How well do first-principles methods describe PbB5O7F3 (Cmc21)?

Volume. Calculations give 11.13 Å³/atom with r2SCAN. Experiment gives 11.08 Å³/atom (296 K, diffraction).